With r²SCAN, we obtain for Co2Ni2Pt5 (P4/mmm) a largest local moment of 2.23 μB, a saturation magnetization of 0.76 T, an abs((N_↑ − N_↓)/(N_↑ + N_↓)) at EF of 51 % and an energy of the lowest non-ferromagnetic order relative to the ferromagnetic state of 35 meV per magnetic atom.

With r2SCAN+rVV10, we obtain for Hg2Cd6ZnTe3Se6 (Imm2) a total magnetic moment per atom of 0.0 μB per atom.

With r²SCAN, we obtain for Ba2Cu2HfTe5 (C2/m) a formation enthalpy of -1.1 eV per atom.

Calculations on BaMo3O10 (P21/c) with HSE06 yield a total magnetic moment per atom of 0.0 μB per atom.

With r²SCAN, we obtain for CaY11Rh6Pt30 (P-3m1) a formation enthalpy of -0.9 eV per atom.

Calculations on NiTi(PO4)2 (C2/m) with r2SCAN+U yield a formation enthalpy of -2.5 eV per atom.

With r²SCAN, we obtain for Ca10(O2)(PO4)6 (P-3) a hole self-trapping energy of 1.62 eV and a self-trapped hole (STH) level above Ev of 3.21 eV.

With r²SCAN, we obtain for TaNi (Pmma) a ρ of 14.14 g/cm³, an energy relative to competing phases of 147 meV atom⁻¹, a crystal binding energy relative to isolated atoms of 6.45 eV per atom and an electronic DOS g(EF) of 0.75 per eV per atom.

Calculations on Sc3TlB5 (R-3m) with r²SCAN yield a total magnetic moment per atom of 0.0 μB per atom.

With r²SCAN, we obtain for RbHf2SbS6 (C2/m) a formation enthalpy of -1.5 eV per atom.

Calculations on the (001) surface of K3Ba(CN2)(OCN)3 (P1) with r²SCAN yield an E_surf of 0.3 J m-2.

Calculations on the (013) surface plane of Zr2Sn (Pnma) with r²SCAN yield an E_surf of 1.5 J m-2.

With r2SCAN, with the LDA for the positron, we obtain for CuRu3O12 (R3c) a defect-free positron lifetime τ_bulk of 286 ps.

With r2SCANh, we obtain for Y7Sc4AsN12 (P3m1) a ρ of 5.37 g/cm³ and an energy relative to competing phases of 133 meV atom⁻¹.

With r²SCAN, we obtain for the (201) surface of Zr3NiPt2 (Cmcm) (no spin) an E_surf of 1.9 J m-2.

With r2SCAN+rVV10, averaged at 300 K, we obtain for Li2TeO4 (C2/c) a ⟨mh*⟩ of 3.36 m_0.

With an optimally tuned hybrid with spin-orbit coupling, we obtain for RbCu2PaS4 (Ama2) a computed Eg of 2.1 eV.

With r2SCAN+rVV10, we obtain for the (110) surface plane of Cs4ZnSe3 (P213) an E_surf of 0.3 J m-2.

Calculations on Rb2CoTe3O12 (C2/m) with r2SCAN+U yield a ρ of 4.59 g/cm³ and an energy relative to competing phases of -31 meV atom⁻¹.

With r²SCAN, we obtain for Sc23SnSe24S24 (P1) a formation enthalpy of -1.6 eV per atom.

Calculations on a Ru interstitial in SrNdAlGeO6 (C2/c) with r2SCAN, against HSE06's band edges (remark: 4f levels left out) yield a depth of the donor charge transition level from the CBM of 2.44 eV and a deepest defect level measured from the nearest band edge of 2.44 eV.

With HSE06, we obtain for Na2ZrSe3 (C2/m) a mean atomic volume of 24 A^3/atom. In experiments on it, the volume is 23.81 Å³/atom (diffraction).

Calculations on the (321) surface plane of Ga4Al12As15Te (I-43m) with r²SCAN (remark: perhaps lowered by a distortion) yield an E_surf of 0.9 J m-2.

Calculations on the (111) surface plane of Rb4Sn2Te7 (C2/c) with DD-RSH-CAM, as a correction to r2SCAN+rVV10 (remark: about 0.4 eV more on a face of like energy) yield an ionisation energy (DD-RSH-CAM) of 5.20 eV and a DD-RSH-CAM electron affinity of 2.84 eV.